Calculated properties

Sc2WO6 in P321
functional: HSE06
calculated band gap: 4.5 eV

LuScO2 in R-3m
functional: r2SCAN
calculated band gap: 0.0 eV

perite (PbBiO2Cl)
functional: HSE06
calculated band gap: 3.1 eV
experimental value: optical gap 2.45 eV (at an unstated temperature, by diffuse reflectance, on a powder)

Li2Cu2Mg2PH4Cl9 in P1
functional: HSE06
calculated band gap: 4.2 eV

Ca3Mg2Cu2As4 in P-3m1
functional: HSE06
calculated band gap: 0.9 eV

MgBeSe2 in I-42d
functional: HSE06
calculated band gap: 3.6 eV

GaSn2TaO6 in R3
functional: DD-RSH-CAM with spin-orbit coupling
calculated band gap: 3.8 eV

Bi2NiPd4Te4 in P3m1
functional: r2SCAN
calculated band gap: 0.0 eV

YCoSi in Pnma
functional: r2SCAN
calculated band gap: 0.0 eV

Ac2S3 in Pnma
functional: HSE06
calculated band gap: 2.0 eV

Si8O17 in Pmm2
functional: r2SCAN
calculated band gap: 1.7 eV

Sc4As2S3 in P-3m1
functional: r2SCAN+rVV10
calculated band gap: 0.4 eV

BaVO3 in P4/mbm
functional: HSE06
calculated band gap: 1.8 eV

Al2WO6 in P321
functional: HSE06
calculated band gap: 4.1 eV

Y2AuAlO5 in P-6m2
functional: HSE06
calculated band gap: 3.9 eV

Bi3ScS6 in P2_1/c
functional: DD-r2SCANH with spin-orbit coupling
calculated band gap: 1.7 eV